1. YScGaN3 in P3m1: PET-OMAD-S (machine-learned potential) average volume per atom 12 A^3/atom
2. ZnCdS2 in P3m1, under biaxial strain of +1% in the (0001) plane: DFT (PBEsol) calculated Eg^dir 1.270 eV
3. LaB6 in Pm-3m: PBE+D3(BJ) density of states within about 0.2 eV of the Fermi energy 0.135 states/eV per atom
4. Hf2CSi in Pmmn, at 3 GPa: DFT (PBE) average volume per atom 15 A^3/atom
5. CuAu-ordered Ga2AsP in P-4m2, -4.5% biaxial strain in the (001) plane, other dimensions held: PW91 effective mass of electrons 0.32 m_e
6. In4PN3 in P-43m: DFT (r2SCAN) hardness (Vickers, empirical estimate) 6.772 GPa, longitudinal acoustic velocity (polycrystalline average) 5.287 km s⁻¹, polycrystalline transverse sound velocity 2.691 km s⁻¹, Debye temperature (elastic) 343.6 K
7. ZrHfSi2O8 in Amm2: PBE+D3(BJ) average volume per atom 11 A^3/atom
8. TaSbO5 in I4mm: DFT-LDA calculated Eg^dir 1.971 eV
9. MoZrN2 in P-6m2, under biaxial strain of +3% in the (0001) plane: DFT (PBEsol) average volume per atom 11 A^3/atom
10. SnGe7Se5Te3 in Pm, under biaxial strain of +4.5% in the (001) plane, other dimensions fixed: DFT-LDA calculated Eg^dir 0.696 eV
11. AlIn3Sc2N6 in Pm, +1% [100] uniaxial strain: hybrid DFT (HSE06) calculated VBM–CBM gap 2.8 eV
12. CsCl-type AgY: DFT (PBEsol) (remark: without LO-TO splitting) ω_max(Γ) 124 1/cm
13. NbAlC2 in P3m1, in the unit cell of AlVC2: DFT (PBE) calculated VBM–CBM gap 0.0 eV
14. Hf2V in P-3m1, +2% biaxial strain in the (0001) plane, other dimensions held: DFT (PBE) density of states within about 0.2 eV of the Fermi energy 1.048 states/eV per atom, E(ε) − E(0) 12.07 meV atom⁻¹, average in-plane stress (tensile positive) 4.832 GPa
15. In2Zn3O6 in P3m1: PBE+D3(BJ) average volume per atom 13 A^3/atom
16. FeCrGe in P-62m: PBE+rVV10L density of states within about 0.2 eV of the Fermi energy 0.819 states/eV per atom, spin polarization near the Fermi level 65.64 %, highest spin magnetic moment among all atomic sites 1.915 Bohr magnetons
17. Ni3Co3FeMn in R-3m: WC density of states within about 0.2 eV of the Fermi energy 1.196 states/eV per atom, spin polarization near the Fermi level -9.72 %, highest spin magnetic moment among all atomic sites 2.698 Bohr magnetons
18. SnTiS4 in I-4: DFT-LDA average volume per atom 24 A^3/atom
19. YGaBN3 in Cm, on the lattice of InGaBN3: DFT (PBEsol) nearest-neighbor distance averaged over all atoms 1.735 Å, average of the 4 shortest interatomic distances from the Y site 2.217 Å
20. 8H-zinc monosulfide in P63mc, under biaxial strain of -1% in the (0001) plane: DFT (PBEsol) average volume per atom 19 A^3/atom; vs experimental value: unstrained ZnS (8-layer polytype, P63mc): volume 19.71 Å³/atom (diffraction)
21. Sn2BiLiO6 in R3, at 6 GPa: DFT (PBE) orientationally averaged effective hole mass (harmonic average) 1.548 m_e
22. PdNiGe2 in P21/m, -2.25% uniaxial strain along [010], other dimensions held: LAK density of states within about 0.2 eV of the Fermi energy 0.319 states/eV per atom
23. La2Ag4TlCd in P4/mmm: vdW-DF-cx calculated VBM–CBM gap 0.0 eV
24. LaAgO2 in P-6m2, -3% biaxial strain in the (0001) plane: PBEsol+D3 (remark: doubtful: it includes the strain energy of another functional's geometry) E(ε) − E(0) -9.203 meV atom⁻¹
25. anatase-type zirconium(IV) oxide in I41/amd: MACE-MPA-0 (machine-learned potential) relative energy vs. the C2/m polymorph -29.81 meV atom⁻¹
26. Ga4SbAs2P in P-42m: PBE+D3 (remark: doubtful) Voigt–Reuss–Hill shear modulus 38.06 GPa, modulus of elasticity (Hill average) 94.45 GPa, C11 96.76 GPa, C12 40.86 GPa, C13 43.35 GPa, C33 97.96 GPa
27. Ga8Te3Se3S2 in P3m1: MACE-MPA-0 (machine-learned potential) (remark: doubtful: it includes the strain energy of another functional's geometry) ΔEf -0.5 eV/atom
28. InNi2Sb in Pmn21, -0.75% [010] uniaxial strain: WC density of states within about 0.2 eV of the Fermi energy 0.379 states/eV per atom
29. wurtzite beryllium selenide: revTPSS calculated Eg^dir 4.246 eV; vs experimental value: BeSe (zincblende, F-43m): smallest direct gap 5.5 eV (direct gap at zone centre)
30. TiAg in P4/nmm: DFT (PBEsol) average volume per atom 16 A^3/atom; vs experimental value: TiAg (P4/mmm): volume 17.17 Å³/atom (diffraction)
31. PbCaH4 in Pmn21: SevenNet-l3i5 (machine-learned potential) average volume per atom 13 A^3/atom
32. Co4Mn2PdNiO8 in C2/m: MACE-MPA-0 (machine-learned potential) bulk modulus K 145 GPa